First-principles data

hexagonal titanium chromium phosphide (TiCrP) (No. 189) by r2SCAN → cell volume per atom 12.7 A^3/atom; vs experiment: volume = 12.96 Å³/atom (diffraction)
tetragonal rubidium nickel palladium fluoride (Rb2NiPdF6) (No. 139) by r2SCAN+U → maximum atomic magnetic moment μ_max 1.70 Bohr magnetons, μ_0M_s 0.00 T, energy gain of the FM state over the most stable alternative spin configuration -15.2 meV per magnetic atom
Mn(NH3)2S (Imm2) by r2SCAN+rVV10 → net magnetic moment μ 0.00 μB per atom
LiFeTeBr (P4/nmm) by r2SCAN → cell volume per atom 26.5 A^3/atom
BaSrTc2O6 (Fm-3m) by HSE06 → calculated minimum vertical gap between the valence and conduction bands 2.87 eV, calculated density 6.78 g cm⁻³, energy relative to competing phases 12 meV/atom
monoclinic cesium chromium bismuth arsenide (Cs3Cr3Bi7As2) (No. 8) by r2SCAN → calculated density 6.50 g cm⁻³, energy relative to competing phases 163 meV/atom, E_coh 2.44 eV atom⁻¹, electronic density of states at the Fermi level N(E_F) 0.52 per eV per atom
YbNiH3 (Pm-3m) by r2SCAN → formation energy -0.55 eV atom⁻¹
hexagonal Ca-Ru-Rh-Zn compound CaRuRhZn3 (No. 191) by r2SCAN → calculated density 7.30 g cm⁻³, energy relative to competing phases 40 meV/atom, E_coh 3.34 eV atom⁻¹, electronic density of states at the Fermi level N(E_F) 0.50 per eV per atom
Si3N4 (P-43m) by HSE06 → calculated energy band gap 4.10 eV; vs experiment: Si3N4 (amorphous): band gap = 5.0 eV (298 K)
tetragonal Mn-Be compound Mn6Be7 (No. 139) by r2SCAN → net magnetic moment μ 0.00 μB per atom
NaCuBe2As2 (P4/nmm) by HSEsol → cell volume per atom 15.0 A^3/atom
orthorhombic La2Al3SiH2 (No. 44) by r2SCAN → net magnetic moment μ 0.00 μB per atom